DFT results

r2SCANh gives the aluminum tungsten oxide Al2W3O12 in Pbcn a formation energy of -2.58 eV/atom.

In experiments on Y5Pb3 (P63/mcm), the formation enthalpy is -519 kJ/mol (give or take 0.037, by direct synthesis calorimetry). r2SCAN, corrected for spin-orbit coupling predicts that Y5Pb3 in P63/mcm has a formation energy of -0.76 eV/atom.

Experiment gives NiSe2 (Pa-3) a formation enthalpy of -26 kcal/mol (298 K). r2SCAN0 predicts that penroseite (NiSe2) has a formation energy of -0.70 eV/atom.

Experiment gives H2 O4 P1 Rb1 (I-42d) a formation enthalpy of -1562.9 kJ/mol (298 K). HSEsol gives H2 O4 P1 Rb1 in I-42d a formation energy of -1.98 eV/atom.

rev-vdW-DF2 predicts that the Lu-Co compound LuCo3 in R-3m has a formation energy of -0.23 eV/atom.

Experimentally, BaF2 (Fm-3m) has a formation enthalpy of -286.9 kcal/mol (single crystal, 298 K). DFT-HSE06 gives cubic BaF2 in Fm-3m a formation energy of -4.04 eV/atom.

SCAN gives olivine Cd2GeO4 a formation energy of -1.54 eV/atom.

In the lab, GdC2 (I4/mmm) shows a formation enthalpy of -101.2 kJ/mol (298 K, solid-state galvanic cell). vdW-DF2 gives tetragonal GdC2 a formation energy of -0.39 eV/atom.

In the lab, BeS (F-43m) shows a formation enthalpy of -233 kJ/mol (298 K, thermochemical tables). DFT-PBE predicts that zinc-blende BeS in F-43m has a formation energy of -1.06 eV/atom.

As measured, Cs1 N1 O3 (P31) has a formation enthalpy of -506 kJ/mol (298 K). DFT-r2SCAN predicts that Cs1 N1 O3 in P3_1 has a formation energy of -1.07 eV/atom.

PBE+D3 predicts that the lead bismuth selenide Pb7Bi4Se13 in C2/m has a formation energy of -0.48 eV/atom.

DFT-r2SCAN predicts that A15 Ti3Ir has a formation energy of -0.62 eV/atom.